Simulation summary

rock-salt ZrN (space group Fm-3m, #225) / GGA-PBE / average DOS within approximately ±0.2 eV of the Fermi level 0.330 states/eV per atom / average v_F 10.25 10⁵ m/s / arithmetic mean of the Voigt and Reuss shear moduli 146.5 GPa / isotropic Young's modulus in the Voigt–Reuss–Hill (VRH) scheme 367.7 GPa / stiffness matrix element C11 526.5 GPa / stiffness matrix element C12 111.7 GPa; vs experimental value: shear modulus 159 GPa (NaCl type), Young's modulus 510 GPa (fcc), C11 471 GPa (rock salt), C12 88 GPa (295 K, neutron scattering)
ZrTiGe2Si2 (space group P2, #3), +1% (001) biaxial strain, out-of-plane dimension fixed / LDA / average DOS within approximately ±0.4 eV of the Fermi level 0.384 states/eV per atom
TaTiMo2 (space group P2/m) / EAM (force field) / arithmetic mean of the Voigt and Reuss shear moduli 84.22 GPa / isotropic Young's modulus in the Voigt–Reuss–Hill (VRH) scheme 221.0 GPa / Poisson's ratio ν_H in the Hill approximation 0.312 / polycrystalline longitudinal elastic wave velocity v_l 5.406 km s⁻¹ / polycrystalline shear wave velocity 2.826 km s⁻¹ / θ_D from the mean sound velocity 369.3 K
MgZnSi2As4 (space group I-4, #82) / r²SCAN+rVV10 / reciprocal of the direction-averaged inverse hole effective mass 0.222 m_e
TaNbCN (space group P4/mmm, #123), [001] axis strained uniaxially by +4.5% / GGA-PBEsol / theoretical band gap E_g 0.00 eV
HgNiAs2O7 (space group C2/c, #15) / PBE+U / net spin moment 0.18 μ_B/atom
BiGe2SbS5, atomically thin sheet, biaxial in-plane strain ε = +1.5% / GGA-PBEsol / E_strain 3.416 meV/atom / mean normal membrane stress (tension positive) 2.544 N/m
HfCl4 (space group P2/c, #13), [001] axis strained uniaxially by -1% / PBE+D3(BJ) (remark: doubtful) / reciprocal of the direction-averaged inverse hole effective mass 1.775 m_e
α-Si3N4 (space group P31c, #159) / GGA-PBEsol (remark: without LO-TO splitting) / highest-frequency Γ mode without LO–TO splitting 1013 cm⁻¹; vs experimental value: highest zone-centre phonon 1034 cm⁻¹ (powder, Raman spectroscopy at room temperature)
ScGa2Al3N6 (space group P3m1) / PET-OMAD-S (machine-learned potential) (remark: without LO-TO splitting) / highest-frequency Γ mode without LO–TO splitting 803 cm⁻¹
Mg2ZnO3 (space group P3m1, #156), (0001) in-plane biaxial strain of -1.6% / PET-OMat-S (machine-learned potential) / E_strain 3.915 meV/atom / direction-averaged in-plane stress σ_ip (positive for tension) -3.306 GPa
Y2ScInN4 (space group C2/m, #12), [001] axis strained uniaxially by +2.4% / LDA / V/N 12.9 Å^3/atom
Al2TeSe (space group Cm, #8) / PBE+D3(BJ) / theoretical band gap E_g 0.93 eV
GaAlB2N4 (space group P3m1) / GGA-PBEsol / stiffness matrix element C13 110.6 GPa / stiffness matrix element C33 667.1 GPa / stiffness matrix element C44 122.0 GPa / Poisson's ratio ν_H in the Hill approximation 0.264 / theoretical Vickers hardness (H_v, empirical model) 21.11 GPa / polycrystalline longitudinal elastic wave velocity v_l 10.04 km s⁻¹
Ga3AlB2N6 (space group Cm, #8), P = 12 GPa / GGA-PBEsol / reciprocal of the direction-averaged inverse hole effective mass 0.718 m_e
B3 AlP, sheared by +1.12% between the [110] and [001] axes / GFN1-xTB (tight binding) / lowest Γ-point phonon frequency excluding acoustic modes (imaginary reported as negative) 366.0 cm⁻¹
NbMoN2 (space group Pmm2) / GGA-PBE / V/N 10.5 Å^3/atom
NbPtSi2 (space group P2_1/m, #11), P = 6 GPa / GGA-PBE / average DOS within approximately ±0.2 eV of the Fermi level 0.410 states/eV per atom
Mg2Zn2SeTe3 (space group Pm, #6), (001) in-plane biaxial strain of +1% / B3LYP / theoretical minimum vertical band gap 2.112 eV
In4Ga3AlN8 (space group P3m1, #156) / LDA (remark: doubtful: it includes the strain energy of another functional's geometry) / enthalpy of formation -0.49 eV per atom
Cd2SSe (space group P3m1, #156), (0001) in-plane biaxial strain of +1.5% / GGA-PBEsol / lowest Γ-point phonon frequency excluding acoustic modes (imaginary reported as negative) 37.88 cm⁻¹
SbI3, atomically thin sheet / WC / theoretical minimum vertical band gap 2.336 eV
Ta2W2Se5Te3 (space group P3m1, #156) / rev-vdW-DF2 / V/N 23.1 Å^3/atom
Ni3Fe (space group R-3m, #166) / LAK / average DOS within approximately ±0.2 eV of the Fermi level 0.784 states/eV per atom / average v_F 4.015 10⁵ m/s / spin polarization ratio near the Fermi energy -68.71 % / largest local magnetic moment (spin contribution) 2.876 μB; vs experimental value: Ni3Fe (phase not stated): ordered moment 2.91 μB (for Fe)
Mn2OS (space group P2_1/m, #11), (100) in-plane biaxial strain of -0.8% / GGA-PBEsol / largest local magnetic moment (spin contribution) 3.940 μB / E_strain 1.063 meV/atom / direction-averaged in-plane stress σ_ip (positive for tension) -1.486 GPa
Mg3ZnO4 (space group R-3m) / optB88-vdW / arithmetic mean of the Voigt and Reuss shear moduli 103.1 GPa / isotropic Young's modulus in the Voigt–Reuss–Hill (VRH) scheme 251.8 GPa / stiffness matrix element C11 312.4 GPa / stiffness matrix element C12 80.32 GPa / stiffness matrix element C13 64.14 GPa
InGaAlP3 (space group P3m1, #156) / GGA-PBEsol (remark: without LO-TO splitting) / highest-frequency Γ mode without LO–TO splitting 435 cm⁻¹
Ti3CuAl2 (space group P2/m), +2.25% shear strain between [001] and [010] / GGA-PBEsol / mean nearest-neighbor separation 2.713 angstrom / minimum first-shell distance around Cu 2.706 angstrom / distance from Cu to its farthest first-shell neighbor 2.859 angstrom
VTaN2 (space group P-3m1, #164) / LDA (remark: doubtful: it includes the strain energy of another functional's geometry) / enthalpy of formation -1.42 eV per atom
C15 TaV2 (space group Fd-3m), -1% uniaxial strain along [001] / MACE-MPA-0 (machine-learned potential) / lowest Γ-point phonon frequency excluding acoustic modes (imaginary reported as negative) 132.0 cm⁻¹
Pb3Zr3In2N2 (space group P-4m2) / PET-MAD-S 1.6 (machine-learned potential) (remark: without LO-TO splitting) / highest-frequency Γ mode without LO–TO splitting 534 cm⁻¹
Mg3PbF8 (space group Cmmm, #65) / PBE+D3 (remark: doubtful) / reciprocal of the direction-averaged inverse hole effective mass 1.768 m_e